LuNiGa5 in P4/mmm | DFT (PBEsol) | density of states within about 0.2 eV of the Fermi level 0.367 states/eV per atom
hexagonal CrSb2Zr6 in P-62m, No. 189, -1.5% uniaxial strain along [1-100] | HSE06 hybrid DFT | density of states within about 0.2 eV of the Fermi level 0.500 states/eV per atom | energy relative to the unstrained cell 1.817 meV/atom | uniaxial stress, positive in tension -1.359 GPa
tetragonal CaCu2GeS4 in I-42m, No. 121 | AK13 (remark: doubtful) | mean electron mass 1.49 electron masses
tetragonal Al3MnNi2 in P4/mmm, No. 123 | r2SCAN meta-GGA (remark: not the ground state; doubtful) | lowest optical phonon at the zone centre (negative if imaginary) 149.2 cm⁻¹
tetragonal CoMnS2 in P-4m2, No. 115 | r2SCAN+rVV10 | lattice constant a 3.566 Å | lattice constant c 5.028 Å | density 4.622 g/cm³ | mean distance to the nearest neighbour 2.162 Å
beta-quartz-type AlO4P, -2% biaxial strain in the (0001) plane | DFT (PBEsol) (remark: doubtful) | hole mass (harmonic mean over directions) 2.531 m_e
ScAuHg in P4/mmm, on the lattice of ScAuAg | TM | calculated band gap 0.00 eV
monoclinic ordered BCl0.5Br2.5 in Pm, No. 6 | rev-vdW-DF2 | energy of formation -0.78 eV per atom
monoclinic Mo2Nb2TaW6 in Cm, No. 8, -2% biaxial strain in the (100) plane | r2SCAN meta-GGA | volume 16.0 Å³ per atom
orthorhombic Al2STe2 in Imm2, No. 44 | mBEEF | hole mass (harmonic mean over directions) 0.763 m_e
orthorhombic BiSn2Sr2 in Cmmm, No. 65 | AM05 | density of states within about 0.2 eV of the Fermi level 0.378 states/eV per atom
trigonal Hf3N6Ta2Ti in P3m1, No. 156 | DFT (PBEsol) | energy of formation -1.69 eV per atom
Sn2PtS6 in C2/m, -1.5% biaxial strain in the (001) plane | rev-vdW-DF2 | calculated smallest direct gap 1.382 eV
Ti3Ru2In3 in P-62m | r2SCAN-L | density of states within about 0.2 eV of the Fermi level 0.793 states/eV per atom
Ag in Im-3m, at 7.5 GPa | r2SCAN meta-GGA | density of states within about 0.2 eV of the Fermi level 0.263 states/eV per atom | mean Fermi velocity 14.53 10⁵ m/s
orthorhombic Cu3Mo2Pt6W in Cmmm, No. 65, +1% biaxial strain in the (001) plane | r2SCAN meta-GGA | longest distance from W to its first shell of neighbours 2.802 Å | strain normal to the (001) plane -1.236 %
tetragonal Br2HIn in I4/mcm, No. 140 | r2SCAN meta-GGA | elastic constant C33 14.35 GPa | elastic constant C44 5.62 GPa | Poisson's ratio (Hill average) 0.330 | longitudinal speed of sound in a polycrystal 2.414 km/s | transverse speed of sound in a polycrystal 1.217 km/s | elastic Debye temperature 134.7 K
cubic KO3Ta, +1% biaxial strain in the (110) plane | LMBJ (remark: doubtful) | hole mass (harmonic mean over directions) 1.786 m_e
tetragonal ordered CdSe0.5Te0.5 in P-4m2, No. 115 | DFT-LDA | bulk modulus 50 GPa
hexagonal Ir6MoTa in P-6m2, No. 187 | MACE-MPA-0 (machine-learned potential) | lowest optical phonon at the zone centre (negative if imaginary) 94.50 cm⁻¹
hexagonal HLaS in P-6m2, No. 187 | MACE-MPA-0 (machine-learned potential) | elastic constant C44 44.83 GPa | Poisson's ratio (Hill average) 0.233 | longitudinal speed of sound in a polycrystal 5.314 km/s | transverse speed of sound in a polycrystal 3.134 km/s | elastic Debye temperature 392.3 K
rhombohedral ordered ZnSe0.5Te0.5 in R3m, No. 160, R3m order with 38% unlike pairs | r2SCAN meta-GGA | volume 25.6 Å³ per atom
triclinic C20H18F2N2O4 in P-1, No. 2, at 0.5 GPa | PET-OMat-S+D3(BJ) (machine-learned potential) (remark: doubtful) | volume 8.6 Å³ per atom
TaPt2Ni in Pmmn | DFT (PBEsol) | lowest optical phonon at the zone centre (negative if imaginary) 92.38 cm⁻¹
LaMnGe in P4/nmm, +2% uniaxial strain along [001] | HSE06 hybrid DFT | density of states within about 0.2 eV of the Fermi level 0.400 states/eV per atom | spin polarisation near the Fermi level -58.80 % | largest spin moment on one atom 3.982 μB [lab value: unstrained LaMnGe (P4/nmm): ordered moment = 2.41 μB (for Mn, 280 K, neutron powder diffraction)]
LaSi2 in I41/amd, on the lattice of YSi2 | HSEsol | calculated band gap 0.00 eV [lab value: unstrained LaSi2 (I41/amd): band gap = 0 eV (a metal, no gap)]
trigonal ordered W0.5Mo0.5Se3 in P3m1, No. 156 | mBEEF | calculated band gap 0.00 eV
tetragonal O4Sn2Ti in P42/mbc, No. 135, +1.5% biaxial strain in the (001) plane | DFT (PBEsol) | hole mass (harmonic mean over directions) 0.803 m_e | energy relative to the unstrained cell 2.608 meV/atom | mean in-plane stress, positive in tension 2.071 GPa
Cd7BeS6Se2 in P3m1, -1% biaxial strain in the (11-20) plane | DFT (PBEsol) | hole mass (harmonic mean over directions) 0.396 m_e | energy relative to the unstrained cell 1.391 meV/atom | mean in-plane stress, positive in tension -0.832 GPa
monoclinic BiO10P2Ta in Cm, No. 8, at 8 GPa | r2SCAN meta-GGA | volume 10.9 Å³ per atom
tetragonal MgPb4SeTe4 in I4/mmm, No. 139, on the lattice of Pb4CdSeTe4 | r2SCAN meta-GGA | onset of strong absorption (10 per μm) 1.582 eV | reflectance at 589 nm 57.76 % | refractive index at 589 nm 5.731 | extinction coefficient at 589 nm 2.994 | refractive index at 193 nm 1.381 | extinction coefficient at 193 nm 1.406
C6H4F8N2O6 in P-1 | r2SCAN meta-GGA (remark: doubtful) | hole mass (harmonic mean over directions) 5.847 m_e